DFT results

cubic In2O3 (-2% (001) biaxial strain) was studied in DFT-PBEsol, where its electron band mass equals 0.17 mₑ. In experiments on unstrained In2O3 (cubic, Ia-3), the electron mass is 0.3 m_e. A sheet of V2FeO6 was studied in DFT-PBEsol, where its mean distance to the closest neighbouring atom equals 1.914 Å, its vertical distance between the top and bottom atoms equals 1.945 Å, its a-axis lattice constant equals 4.997 Å and its mean distance d_avg of the 6 nearest atoms from the V site equals 1.906 Å. rutile NbO2 (at 6 gigapascals) was studied in r2SCAN+rVV10, where its calculated band gap E_g equals 0.0 eV. When NbO2 (I41/a) at ambient pressure is measured, the band gap is 0.88 eV. An ultrathin sheet of HfGe3Se6S2 was studied in DFT-PBEsol, where its mean distance to the closest neighbouring atom equals 2.526 Å, its vertical distance between the top and bottom atoms equals 3.169 Å, its a-axis lattice constant equals 7.079 Å, its cell parameter along the b axis equals 12.47 Å and its mean distance d_avg of the 6 nearest atoms from the Ge site equals 2.542 Å. Within PET-OMat-S (machine-learned potential), hexagonal Ti6GaPb in P-6m2, hexagonal is found to have a K_0 of 112 GPa. In2TeSe in R3m was studied in r2SCAN+D3(BJ), where its atomic volume equals 32 Å³ per atom. Within DFT-PBE, SC16 GaAs in Pa-3 (remark: doubtful) is found to have a density ρ of 5.437 g cm⁻³. In the lab, GaAs (F-43m) shows a density of 5.31 g/cm³ (crystalline). orthorhombic ZrMoNi6 in Pmm2, orthorhombic was studied in DFT-PBE, where its a-axis lattice constant equals 4.238 Å, its cell parameter along the b axis equals 5.162 Å, its unit-cell edge length c equals 4.580 Å, its density ρ equals 8.940 g cm⁻³ and its mean distance to the closest neighbouring atom equals 2.500 Å. Within DFT-PBE, monoclinic AgAlSSe in Cc, monoclinic (-0.75% (010) biaxial strain) is found to have an electron band mass of 0.17 mₑ. hexagonal SiSn in P63mc, hexagonal was studied in PET-MAD-S 1.6 (machine-learned potential), where its E − E(P-3m1) equals -81.26 meV per atom. Within GFN1-xTB (tight binding), orthorhombic Si2CGe in Pmn21, orthorhombic (+1.5% (001) biaxial strain) is found to have an atomic volume of 16 Å³ per atom. An ultrathin sheet of Ti2Se3S (ε_biax = +4.5% in plane) was studied in GFN1-xTB (tight binding), where its calculated band gap E_g equals 0.3 eV. hexagonal Co2PtNiP2 in P-62m, hexagonal was studied in DFT (LDA), where its DOS near E_F (about ±0.4 eV) equals 0.574 states/eV per atom. Within optB88-vdW, an ultrathin sheet of HfTiS4 is found to have a conduction band minimum below the vacuum level of 6.0 eV. orthorhombic SnSi2Ge3 in Imm2, orthorhombic was studied in DFT (LDA), where its atomic volume equals 23 Å³ per atom. Within DFT-PBEsol, orthorhombic BiPb2NbO6 in Amm2, orthorhombic is found to have a formation energy from the elements of -1.7 eV/atom. Within PET-OMat-S (machine-learned potential), TiTaAl6 in C2/m is found to have a K_0 of 118 GPa. face-centered cubic Mo was studied in DFT (LDA), where its DOS near E_F (about ±0.2 eV) equals 1.218 states/eV per atom and its mean Fermi speed equals 5.698 10⁵ m/s. Within PW91, ScFeBC in P4mm is found to have a magnetic moment of 0.4 Bohr magnetons per atom. Within DFT-r2SCAN, Ge2Sb2Te5 in Cm (-1.5% uniaxial strain along [001]) is found to have an atomic volume of 32 Å³ per atom. monoclinic PtPd2NiSi4 in Pm, monoclinic (-1.5% (001) biaxial strain) was studied in DFT-PBEsol, where its a-axis lattice constant equals 5.351 Å, its cell parameter along the b axis equals 3.424 Å, its unit-cell edge length c equals 6.024 Å, its density ρ equals 8.711 g cm⁻³, its mean distance to the closest neighbouring atom equals 2.368 Å and its minimum first-shell distance around Si equals 2.339 Å. Within DFT-PBE, rhombohedral CoTiO3 in R-3, rhombohedral is found to have a highest spin magnetic moment among all atomic sites of 2.446 Bohr magnetons. Measurements on it find an ordered moment of 3.08 μB (for Co, at 1.5 K, by neutron diffraction, on a powder). Within HSE06+D3(BJ), trigonal Al4TeSeS2 in P3m1, trigonal (+0.75% uniaxial strain parallel to [1-100]) is found to have a calculated band gap E_g of 1.0 eV. Within HSE06@PBE, an ultrathin sheet of ZnTeO4 (with the lattice vectors of ZnWO4) is found to have a calculated band gap E_g of 3.6 eV. Ga4AlAs4Sb in Imm2 (-2.4% uniaxial strain along [001]) was studied in DFT-PBEsol, where its strain energy equals 2.983 meV per atom and its uniaxial stress (tension positive) equals -1.595 GPa. A sheet of ScBCO was studied in DFT-PBEsol, where its mean distance to the closest neighbouring atom equals 1.822 Å, its vertical distance between the top and bottom atoms equals 3.061 Å, its a-axis lattice constant equals 2.987 Å and its mean distance d_avg of the 4 nearest atoms from the Sc site equals 1.987 Å. Within DFT-PBEsol, 8H-ZnS in P63mc, hexagonal (-0.5% (10-10) biaxial strain) is found to have a unit-cell edge length c of 24.65 Å, a density ρ of 4.230 g cm⁻³, a mean distance to the closest neighbouring atom of 2.314 Å, a minimum first-shell distance around S of 2.313 Å, a longest S–neighbour distance in the first coordination sphere of 2.319 Å and an out-of-plane strain normal to (10-10) of 0.436 %. Experiment gives unstrained ZnS (8H, P63mc) a = 3.82, c = 24.96 Å. Experiment gives unstrained ZnS (phase not stated) a density of 4.08 g/cm³ (CVD material). cubic FeAu7 in Fm-3m, cubic was studied in DFT-PBEsol (remark: not the ground state), where its formation energy from the elements equals 0.1 eV/atom. Within DFT-PBEsol, orthorhombic Au2O3 in Fdd2, orthorhombic is found to have an orientationally averaged effective hole mass (harmonic average) of 2.052 mₑ. Within DFT-PBEsol, cubic Pb2ZrTiO6 in Fm-3m, cubic (with the lattice vectors of Ba2ZrTiO6) is found to have a mean distance to the closest neighbouring atom of 2.173 Å and a mean distance d_avg of the 12 nearest atoms from the Pb site of 2.883 Å. rhombohedral Ni2PbSn2O8 in R-3m, rhombohedral was studied in PBE+U, where its highest spin magnetic moment among all atomic sites equals 1.800 Bohr magnetons. Within DFT-r2SCAN, an ultrathin sheet of Sn2S3Se (remark: doubtful) is found to have an ionization energy of 6.8 eV.